{"compound": "trigonal PbHf2SiO8", "space_group": "#156", "method": "AM05", "computed band gap [eV]": 1.27}
{"compound": "WO3", "space_group": "Pm-3m", "system": "+3% biaxial strain in the (001) plane", "experiment": "unstrained WO3 (phase not stated): band gap = 2.8 eV (indirect, approximate)", "method": "GW (G0W0@PBEsol)", "computed band gap [eV]": 0.77}
{"compound": "trigonal PbSiC2", "space_group": "#156", "system": "(10-10)-plane biaxial strain: -0.5%", "method": "PBE", "cell length c [Å]": 5.681, "crystal density [g/cc]": 7.561, "mean distance to the closest neighbouring atom [Å]": 1.981, "min. Pb–1NN distance [Å]": 2.191, "longest Pb–X distance (X = first-shell neighbor) [Å]": 2.314, "perpendicular strain ε⊥ along the (10-10) normal [%]": 0.226}
{"compound": "orthorhombic V4CN3", "space_group": "#65", "method": "PBEsol", "crystal density [g/cc]": 6.276, "mean distance to the closest neighbouring atom [Å]": 2.019, "a [Å]": 5.773, "length of lattice vector b [Å]": 8.177, "cell length c [Å]": 2.890, "average of the 6 shortest interatomic distances from the V site [Å]": 2.043}
{"compound": "orthorhombic Ba2SnTiO6", "space_group": "#38", "system": "(001)-plane biaxial strain: -1%", "method": "PBEsol", "computed direct band gap [eV]": 2.790}
{"compound": "orthorhombic TiSiO4", "space_group": "#65", "method": "rSCAN", "average electron effective mass [m_e]": 0.91}
{"compound": "monoclinic Hf2S3O", "space_group": "#4", "system": "(100)-plane biaxial strain: -1.6%", "method": "PET-MAD-S 1.6 (machine-learned potential)", "V/N [Å³/atom]": 18.5}
{"compound": "tetragonal Ba2TiTaO6", "space_group": "#123", "system": "(100)-plane biaxial strain: -1.2%", "method": "MACE-MPA-0 (machine-learned potential)", "V/N [Å³/atom]": 13.6}
{"compound": "tetragonal HgCrO3", "space_group": "#127", "method": "PBE+U", "a [Å]": 5.556, "cell length c [Å]": 3.753}
{"compound": "tetragonal Ga2PAs", "space_group": "#115", "system": "fixed In2PAs cell", "method": "PBE", "remark": "doubtful", "single-crystal elastic constant C44 [GPa]": 30.88, "polycrystalline Poisson's ratio ν (Hill average)": -0.026, "speed of sound (longitudinal, polycrystalline) [km/s]": 3.920, "vt (polycrystal) [km/s]": 2.807, "Debye temperature derived from elastic moduli [K]": 297.9}
{"compound": "orthorhombic GeSi2O6", "space_group": "#21", "method": "PBEsol", "longest Ge–X distance (X = first-shell neighbor) [Å]": 1.731}
{"compound": "tetragonal V2O5", "space_group": "#139", "system": "under an applied pressure of 1.5 GPa", "experiment": "V2O5 (Pmmn) at ambient pressure: volume = 12.91 Å³/atom (diffraction)", "method": "PET-MAD-S 1.6 (machine-learned potential)", "V/N [Å³/atom]": 15.0}
{"compound": "tetragonal ZrTiS4", "space_group": "#125", "method": "r2SCAN", "computed direct band gap [eV]": 0.579}
{"compound": "tetragonal Sr2MgWO6", "space_group": "#87", "system": "+1.6% axial strain along [001] at fixed cross-section", "method": "PBEsol", "mean distance to the closest neighbouring atom [Å]": 2.077, "min. O–1NN distance [Å]": 1.924, "longest O–X distance (X = first-shell neighbor) [Å]": 2.108}
{"compound": "trigonal Cd2SSe", "space_group": "#156", "method": "PBEsol+U", "V/N [Å³/atom]": 26.5}
{"compound": "GeSiO4", "space_group": "Cm", "system": "-3% biaxial strain in the (100) plane", "method": "HSE06@PBE", "computed band gap [eV]": 6.02}
{"compound": "VCrSe2", "space_group": "C2/m", "system": "+2.4% uniaxial strain along [010]", "method": "PBE", "V/N [Å³/atom]": 18.3}
{"compound": "rhombohedral Au3AsS3", "space_group": "#161", "system": "fixed Ag3AsS3 cell", "method": "PBE0", "computed direct band gap [eV]": 2.963}
{"compound": "monoclinic Ge7C", "space_group": "#12", "method": "PBEsol", "min. C–1NN distance [Å]": 2.041, "longest C–X distance (X = first-shell neighbor) [Å]": 2.089}
{"compound": "tetragonal HfMo3N4", "space_group": "#123", "method": "optB88-vdW", "density of states N(E) averaged over approximately EF ± 0.2 eV [states/eV per atom]": 0.661}
{"compound": "trigonal InGa3Te4", "space_group": "#156", "method": "MACE-MPA-0+D3(BJ) (machine-learned potential)", "V/N [Å³/atom]": 30.6}
{"compound": "orthorhombic Ta3TiO8", "space_group": "#71", "system": "under an applied pressure of 20 GPa", "method": "PBEsol", "a [Å]": 5.727, "length of lattice vector b [Å]": 6.725, "cell length c [Å]": 6.641, "crystal density [g/cc]": 9.333, "mean distance to the closest neighbouring atom [Å]": 1.951, "average of the 6 shortest interatomic distances from the Ti site [Å]": 1.949}
{"compound": "hexagonal TaNbN2", "space_group": "#187", "system": "uniaxial [11-20] strain of +1.5%", "method": "LDA", "V/N [Å³/atom]": 10.6}
{"compound": "orthorhombic WGe2SiO8", "space_group": "#35", "method": "PET-OMat-S (machine-learned potential)", "V/N [Å³/atom]": 10.0}